Computed values

formula & space group & measured & functional & remark & E$_{f}$ [eV per atom] \\
\hline
cubic In$_{4}$CN$_{3}$ & Pm$\bar{3}$m & - & DFT (PBE) & - & 0.5 \\
tetragonal Pt$_{8}$In$_{2}$Bi & P4/mmm & - & DFT (PBE) & - & -0.3 \\
orthorhombic Ti$_{2}$N$_{2}$Se & Cmc2$_{1}$ & - & DFT (PBE) & doubtful: it includes the strain energy of another functional's geometry & -1.2 \\
lithium titanium tungsten fluoride (Li₂TiWF₁₂) & R-3m & - & PET-MAD-S 1.6+D3(BJ) (machine-learned potential) & - & -3.2 \\
monoclinic Pt$_{2}$PdNiGe$_{4}$ & Pm & - & DFT (PBEsol) & - & -0.5 \\
niobium tungsten rhenium sulfide (NbW₂ReS₈) & Pmm2 & - & DFT-LDA & doubtful: it includes the strain energy of another functional's geometry & -1.1 \\
Ba2CoSO6 & C2 & - & PBE+U & - & -2.2 \\
trigonal TiMoN$_{2}$ & P3m1 & - & DFT (PBE) & doubtful: it includes the strain energy of another functional's geometry & -1.0 \\
W2CrOsO12 & Imm2 & - & DFT (PBEsol) & - & -1.7 \\
monoclinic Hf$_{3}$Ti$_{3}$CN$_{5}$ & P2/m & - & DFT (PBE) & - & -1.8 \\
trigonal Cd$_{6}$S$_{5}$Se & P3m1 & - & SevenNet-0 (machine-learned potential) & - & -0.6 \\
monoclinic In$_{2}$GaAlSb$_{4}$ & Pm & - & DFT (PBE) & - & -0.1 \\
rock-salt TiC & Fm$\bar{3}$m & formation enthalpy = -43.9 kcal/mol (B1, 298 K) & revPBE & doubtful: it includes the strain energy of another functional's geometry & -0.9 \\
hexagonal ordered Na$_{0.5}$Li$_{0.5}$S & P$\bar{6}$m2 & - & MS2 & doubtful: it includes the strain energy of another functional's geometry & -1.0 \\
B2 MnNi & Pm-3m & - & PET-OMat-S (machine-learned potential) & not the ground state & -0.1 \\
tetragonal ordered Hf$_{0.5}$Zr$_{0.5}$C & P4/nmm & - & DFT (PBE) & doubtful: it includes the strain energy of another functional's geometry & -1.0 \\
orthorhombic NiGe & Pnma & - & SevenNet-l3i5 (machine-learned potential) & - & -0.3 \\
La3FeAl2O9 & P4/mmm & - & DFT (PBE) & doubtful: it includes the strain energy of another functional's geometry & -2.9 \\
orthorhombic MoCr$_{2}$Pb$_{6}$ & C222 & - & PET-OMat-S (machine-learned potential) & not the ground state & 0.6 \\
rhombohedral GeSi$_{2}$C$_{2}$ & R3m & - & PW91 & doubtful: it includes the strain energy of another functional's geometry & 0.3 \\
monoclinic NaScBi$_{2}$P$_{2}$ & Pm & - & DFT (PBE) & - & -0.4 \\
tetragonal Fe$_{3}$Co$_{2}$Ni & P4/mmm & - & r2SCAN meta-GGA & doubtful: it includes the strain energy of another functional's geometry & -0.1 \\
tetragonal AlTaO$_{4}$ & I4$_{1}$md & - & DFT-LDA & doubtful: it includes the strain energy of another functional's geometry & -3.3 \\
rhombohedral BaAl$_{2}$SnO$_{6}$ & R3 & - & DFT (PBE) & - & -2.4 \\
tetragonal Cs$_{2}$BaPbCl$_{6}$ & P4/mmm & - & PET-OMAD-S (machine-learned potential) & - & -1.9 \\
rhombohedral ReRu & R$\bar{3}$m & - & r2SCAN meta-GGA & doubtful: it includes the strain energy of another functional's geometry & 0.1 \\
rhombohedral ScYAl$_{2}$O$_{6}$ & R32 & - & MACE-MPA-0 (machine-learned potential) & - & -3.4 \\
B2 CuTi & Pm$\bar{3}$m & CuTi (P4/nmm): formation enthalpy = -22.25 kJ/mol, or -0.1153 eV/atom (calorimetry) & DFT (PBEsol) & - & -0.1 \\
WCrSb2Cl2 & P-6m2 & - & rev-vdW-DF2 & - & -0.2 \\
MgZn2O3 & C2221 & - & AM05 & - & -1.8 \\
phenacite-type Ge$_{3}$N$_{4}$ & - & Ge3N4 (phase not stated): formation enthalpy = -68.2 kJ/mol (298 K) & PET-OMat-S (machine-learned potential) & - & -0.1 \\
tetragonal ordered Ta$_{0.5}$Nb$_{0.5}$I$_{4}$ & P422 & - & DFT (PBEsol) & - & -0.6 \\